- Ti2NbSe3Te3 (space group P3m1): rev-vdW-DF2 volume per atom 23.9 Å³/atom
- PbSnZnSe3 (space group I4mm), at 3 GPa: DFT (PBEsol) volume per atom 23.7 Å³/atom
- Cu4ScInAl2S4Se4 (space group C2), +1% biaxial strain in the (100) plane: r2SCAN meta-GGA theoretical band gap Eg 1.26 eV
- α-MoO3 (space group Pnma), +1.6% biaxial strain in the (100) plane: rev-vdW-DF2 volume per atom 12.9 Å³/atom; vs experimental value: unstrained MoO3 (Pnma): volume 12.68 Å³/atom (diffraction)
- CrFBr2 (space group Immm): HSE06 hybrid DFT maximum local spin moment 2.979 μ_B
- Li2CdIn (space group F-43m): DFT (PBEsol) B0 42 GPa
- Ta3C2 (space group Cmcm): SevenNet-l3i5 (machine-learned potential) (remark: without LO-TO splitting) ω_max(Γ) 624 1/cm
- MnAl6Ga2 (space group P-62m): MACE-MPA-0 (machine-learned potential) volume per atom 15.4 Å³/atom
- WTa5Ti2 (space group P-4m2): HSE06 hybrid DFT theoretical band gap Eg 0.00 eV
- BaSr2Lu2O6 (space group I4/mmm): DFT (PBEsol) (remark: without LO-TO splitting) ω_max(Γ) 641 1/cm
- WCo4NiSi9 (space group R3m), -2.4% uniaxial strain along [1-100]: HISS theoretical band gap Eg 0.00 eV
- C12H18Cd2Cl4N6Se2 (space group P-1): HSE06+D3 theoretical minimum direct energy gap 3.718 eV
- WAlO4 (space group C2/m), +2.4% biaxial strain in the (001) plane: MACE-MPA-0+D3(BJ) (machine-learned potential) (remark: doubtful) volume per atom 10.7 Å³/atom; vs experimental value: unstrained WAlO4 (C2/m): volume 9.78 Å³/atom (diffraction)
- Pd2Pt6Si (space group Immm): vdW-DF-cx density of electronic states g(E) within roughly 0.2 eV on either side of the Fermi level 1.054 states/eV per atom
- C6H8B2O4 (space group P-1): HSE06+D3 volume per atom 8.9 Å³/atom; vs experimental value: volume 9.30 Å³/atom (293 K, diffraction)
- krypton (Kr) (space group Fm-3m): r2SCAN+D3(BJ)-ATM+SOC theoretical minimum direct energy gap 7.817 eV; vs experimental value: Kr (solid, Fm-3m): band gap 11.6 eV (single crystal)
- Sn4Pb (space group P-3m1): r2SCAN meta-GGA (remark: without LO-TO splitting) ω_max(Γ) 90 1/cm
- NiSi (space group P4/mmm): r2SCAN meta-GGA θD from the mean sound velocity 315.9 K; vs experimental value: NiSi (Pnma): Debye temperature 497 K (single crystal, calorimetric, T^3 term of the low-temperature specific heat)
- VMo2Si2C5 (space group P3m1): DFT (PBEsol) formation energy from the elements 0.25 eV per atom
- RhCu3Al4 (space group P4/mmm): MACE-MPA-0 (machine-learned potential) G_VRH 42.63 GPa, Young's modulus (Voigt–Reuss–Hill average) 115.8 GPa, c11 149.4 GPa, c12 125.5 GPa, c13 122.9 GPa, c33 186.5 GPa
- Sc6YGaN8 (space group C2): r2SCAN meta-GGA avg. NN distance at the Y site (6 neighbors) 2.327 Å
- Li2PdSe2 (space group Cmc2_1): DFT (PBEsol) formation energy from the elements -0.84 eV per atom
- Co5Pd4Ni (space group P3m1): OFR2 density of electronic states g(E) within roughly 0.2 eV on either side of the Fermi level 0.949 states/eV per atom, degree of spin polarisation around EF -67.89 %, maximum local spin moment 1.977 μ_B
- LaCo2Ga (space group P6_3/mmc): DFT (PBEsol) formation energy from the elements -0.30 eV per atom
- FeCu3 (space group I4/mmm), on the lattice of FeIr3: HSE06 hybrid DFT magnetization M 0.86 Bohr magnetons per atom
- C18H10Cl2N2 (space group P2_1/c): DFT-LDA theoretical band gap Eg 2.03 eV
- CdI2-type hafnium(IV) selenide, +1.5% uniaxial strain along [0001]: MN12-SX conduction-band effective mass 0.52 m_0
- Ga4SbAs3 (space group Cm), +3% uniaxial strain along [001], other dimensions held: MACE-MPA-0 (machine-learned potential) total energy per atom referenced to zero strain 6.563 meV atom⁻¹, uniaxial stress σ (positive in tension) 2.705 GPa
- MnCo3Pt2Ni2 (space group P-4m2), at 4 GPa: r2SCAN meta-GGA cell parameter a 3.654 Å, cell length c 7.269 Å, density 12.65 g/cm³, average nearest-neighbor distance 2.541 Å, minimum distance from Co to its nearest neighbors 2.516 Å, maximum distance from Co to its first-shell neighbors 2.639 Å
- cobalt phosphoselenide (CoPSe) (space group P2_1/c), at 6 GPa: HSE06 hybrid DFT theoretical minimum direct energy gap 1.581 eV
- cesium manganese triiodide (CsMnI3) (space group Pm-3m): r2SCAN meta-GGA conduction-band effective mass 0.25 m_0
- LaLiCdAs2 (space group P3m1), +1.5% biaxial strain in the (0001) plane, other dimensions held: DSH theoretical band gap Eg 1.27 eV